Computed values

According to DFT (r2SCAN), Heusler ScPd2Al (space group Fm-3m) (spin-paired calculation) has a computed band gap of 0.00 eV. At the hybrid DFT (HSE06) level, CdInAlTe4 (space group I-4) shows a computed band gap of 2.15 eV. At the GW (G0W0@HSE06) level, bixbyite In2O3 shows a computed band gap of 3.34 eV. Measurements on it find a band gap of 2.72 eV (single crystal, indirect, optical absorption). At the hybrid DFT (HSE06) level, Ag3PS4 (space group I-42m) shows a computed band gap of 2.15 eV. Experimentally, Ag3PS4 (Pmn21) has a band gap of 2.43 eV (powder, diffuse reflectance). According to DFT (r2SCAN), the iron titanium oxide Fe13Ti7O30 (space group P1) has a computed band gap of 0.32 eV. According to DFT (r2SCAN), intermetallic Pd15Cu4Cd (space group P4/mmm) has a computed band gap of 0.00 eV. According to hybrid DFT (HSE06), BaSrNBr (space group R3m) has a computed band gap of 2.51 eV. According to hybrid DFT (HSE06), TlNbO4 (space group P2/c) has a computed band gap of 3.56 eV. According to hybrid DFT (HSE06), the strontium cobalt ruthenium oxide SrCoRuO5 (space group P21/c) has a computed band gap of 1.80 eV. According to hybrid DFT (HSE06), the cesium terbium copper selenide CsTb2CuSe4 (space group Cmcm) (remark: 4f levels left out) has a computed band gap of 1.75 eV. At the an optimally tuned hybrid level, beta-Li2TiO3 (space group C2/c) shows a computed band gap of 5.41 eV. At the hybrid DFT (HSE06) level, the lead nickel fluoride PbNiF6 (space group R-3) shows a computed band gap of 2.93 eV. According to hybrid DFT (HSE06), Rb2TeSe2 (space group Cmc21) has a computed band gap of 1.46 eV. At the DFT (r2SCAN) level, YTh3As4 (space group Pm-3m) shows a computed band gap of 0.00 eV. According to hybrid DFT (HSE06), Tl2BiSbTe4 (space group R-3m) has a computed band gap of 0.49 eV. At the hybrid DFT (HSE06) level, AgAsO2 (space group P21) shows a computed band gap of 3.63 eV. At the hybrid DFT (HSE06) level, CuPS (space group Pnma) shows a computed band gap of 0.55 eV. According to DFT (r2SCAN), the zinc aluminum sulfide Zn5Al2S8 (space group I-4m2) has a computed band gap of 2.95 eV. According to GW (G0W0@r2SCAN), InO(OH) (space group Pmn21) has a computed band gap of 4.03 eV. In the lab, it shows an optical gap of 3.7 eV (at an unstated temperature, by diffuse reflectance, on a powder). According to hybrid DFT (HSE06), K2HgGeTe4 (space group I-42m) has a computed band gap of 0.91 eV. At the hybrid DFT (HSE06) level, GePN3 (space group P21) shows a computed band gap of 5.49 eV. According to hybrid DFT (HSE06), kyawthuite (BiSbO4) has a computed band gap of 4.29 eV. At the DFT (r2SCAN) level, SmAgF4 (space group I41/amd) (remark: 4f levels left out) shows a computed band gap of 3.11 eV. According to hybrid DFT (HSE06), Ag2HgGeTeSe3 (space group Cm) has a computed band gap of 0.36 eV. According to hybrid DFT (HSE06), the potassium manganese oxide K2Mn3O7 (space group P-1) has a computed band gap of 3.41 eV. At the hybrid DFT (HSE06) level, Ag2BeSiTe4 (space group I-4) shows a computed band gap of 1.70 eV. According to DFT (r2SCAN), the zirconium iron germanide ZrFe6Ge4 (space group R-3m) has a computed band gap of 0.00 eV. At the DFT (r2SCAN) level, Mg2GeSiP4 (space group I-4) shows a computed band gap of 1.73 eV. According to r2SCANh, the hafnium molybdenum antimonide HfMoSb4 (space group Cm) has a computed band gap of 0.08 eV. According to hybrid DFT (HSE06), CdGaSbTe (space group R3m) has a computed band gap of 0.59 eV. According to hybrid DFT (HSE06), KBa4B3N6 (space group Im-3m) has a computed band gap of 3.08 eV. According to DFT (r2SCAN), the zirconium titanium arsenide ZrTi3As2 (space group I4mm) has a computed band gap of 0.00 eV.